Benchmark for CsSmS2 (P63/mmc)

Lattice constant c. Calculations give 15.72 Å with PBEsol. In the lab it is 16.011 Å.

Lattice constant a. Calculations give 4.152 Å with PBEsol. Measurements give 4.156 Å.